crystal; symmetry; case; method; remark; result; experimental value
Be₄Te₅Zn; R3̄m, No. 166; -; DFT-r2SCAN; -; density of states within about 0.2 eV of the Fermi level 0.299 states/eV per atom; -
Br₂ISn; C2/m, No. 12; -; GLLB-SC; -; electron effective mass 1.14 electron masses; -
Fe4CoSb4; I4/m; -; DFT-r2SCAN; -; volume 19 Å³ per atom; -
Nb5S2; I4/mmm; -; r2SCAN+D3(BJ); doubtful; density of states within about 0.2 eV of the Fermi level 0.628 states/eV per atom; -
Ge₂Ni; Cmce, No. 64; -2% biaxial strain in the (010) plane; DFT-r2SCAN; -; "density of states within about 0.4 eV of the Fermi level 0.342 states/eV per atom; mean in-plane stress, positive in tension -4.911 GPa"; -
Al₆AsS₄; Cmcm, No. 63; -; DFT-PBEsol; -; density of states within about 0.4 eV of the Fermi level 0.236 states/eV per atom; -
Co₄NbTi₅; P4/mmm, No. 123; on the lattice of NbCo4Al5; DFT-r2SCAN; -; "density of states within about 0.2 eV of the Fermi level 0.659 states/eV per atom; spin polarisation near the Fermi level 40.82 %; largest spin moment on one atom 1.134 μB"; -
Sc2MnNi; P4/mmm; -; DFT-PBEsol; -; "elastic constant C12 66.68 GPa; elastic constant C13 66.72 GPa; elastic constant C33 99.82 GPa; elastic constant C44 60.16 GPa; largest spin moment on one atom 2.040 μB; Poisson's ratio (Hill average) 0.270"; -
C₆F₆; P2₁/c, No. 14; -; r2SCAN+rVV10; -; volume 12 Å³ per atom; C6F6 (I41/a): volume = 12.62 Å³/atom (125 K, diffraction)
TiSnO4; I-4m2; -; MACE-MPA-0 (machine-learned potential); -; volume 13 Å³ per atom; -
MoS₈Sn₂Ti; P2/m, No. 10; -; DFT (LDA); doubtful: it includes the strain energy of another functional's geometry; formation energy -0.8 eV per atom; -
Al₃C₂NTi₆; P6₃22, No. 182; +0.75% biaxial strain in the (0001) plane; DFT-PBEsol; -; volume 14 Å³ per atom; -
AlH₅Na₂; P4/mmm, No. 123; +1.2% biaxial strain in the (110) plane; AM05; -; volume 13 Å³ per atom; -
AlAs₂In₃Sb₂; Pmm2, No. 25; -; DFT-HSE06; -; theoretical band gap 0.6 eV; -
B2 MnNi; Pm3̄m, No. 221; -1% uniaxial strain along [001]; WC; -; "density of states within about 0.2 eV of the Fermi level 0.798 states/eV per atom; mean Fermi velocity 3.226 10⁵ m/s; spin polarisation near the Fermi level -62.52 %; largest spin moment on one atom 3.327 μB"; -
Fe3GaAl2; P4/mmm; -; DFT (LDA); doubtful; "density of states within about 0.2 eV of the Fermi level 1.085 states/eV per atom; spin polarisation near the Fermi level -61.88 %; magnetocrystalline anisotropy (positive for an easy axis) 0.001 meV/atom; magnetocrystalline anisotropy per volume (positive for an easy axis) 0.019 MJ/m³"; -
C₂F₃N; Cmc2₁, No. 36; at 3 GPa; r2SCAN+D3(BJ); doubtful; hole mass (harmonic mean over directions) 6.407 m_e; -
A15 Nb₃Rh; -; -; DFT-PBEsol; -; bulk modulus 220 GPa; -
Ba₃Ge₂Si₂; Immm, No. 71; +2.25% biaxial strain in the (001) plane; PET-OMAD-S (machine-learned potential); -; volume 29 Å³ per atom; -
C2H8ClNOGe; P-1; at 4.5 GPa; HSE06+D3; -; "lattice constant a 5.315 Å; lattice constant b 5.925 Å; lattice constant c 8.270 Å; density 2.312 g/cm³; mean distance to the nearest neighbour 1.307 Å"; -
AuCuY₂; Fm3̄m, No. 225; -; DFT-PBEsol; -; formation energy -0.6 eV per atom; -
Al₄Rh₂Ru; R3m, No. 160; +1% biaxial strain in the (0001) plane; DFT-r2SCAN; -; theoretical band gap 0.0 eV; -
Ru₅Si₄W; P4/mmm, No. 123; -; SevenNet-0 (machine-learned potential); -; lowest optical phonon at the zone centre (negative if imaginary) 43.93 cm⁻¹; -
Ba₂CoLaO₆; Fm3̄m, No. 225; -; SCAN; -; magnetic moment 0.2 μB per atom; -
Ta7Co6; R-3m; at 3 GPa; DFT-r2SCAN; -; density of states within about 0.4 eV of the Fermi level 0.958 states/eV per atom; -
1T-PdTe₂; -; +1.5% biaxial strain in the (10-10) plane; PBEsol+DMFT; -; "largest lasting moment of a d shell in the paramagnet 0.020 μB; largest instantaneous moment of a d shell 0.822 μB; mass enhancement of the quasiparticles 1.019"; -
CrO₆Sr₂Ta; P4/mbm, No. 127; -; DFT-PBEsol; not the ground state; "largest spin moment on one atom 2.583 μB; energy relative to the I4/m order 33.47 meV/atom"; -
SSeTa; R3m, No. 160; R3m order with 15% unlike pairs; rev-vdW-DF2; -; density of states within about 0.4 eV of the Fermi level 0.654 states/eV per atom; -
AsF₃; Ama2, No. 40; -; G0W0+BSE; -; "binding energy of the lowest direct exciton 2.104 eV; energy of the lowest bright exciton 7.652 eV; onset of strong absorption (10 per μm) 7.434 eV; reflectance at 589 nm 4.158 %; refractive index at 589 nm 1.512; refractive index at 193 nm 1.798"; -
C₄MoSiTi₂; C2/m, No. 12; -; DFT-PBEsol; -; bulk modulus 282 GPa; -
NbMoPt6; P4/mmm; -; MN15-L; -; magnetic moment 0.4 μB per atom; -
AlFe₃Pt₁₂; P4/mmm, No. 123; +2.25% biaxial strain in the (001) plane; DFT-HSE06; doubtful; "energy relative to the unstrained cell 13.12 meV/atom; mean in-plane stress, positive in tension 5.977 GPa"; -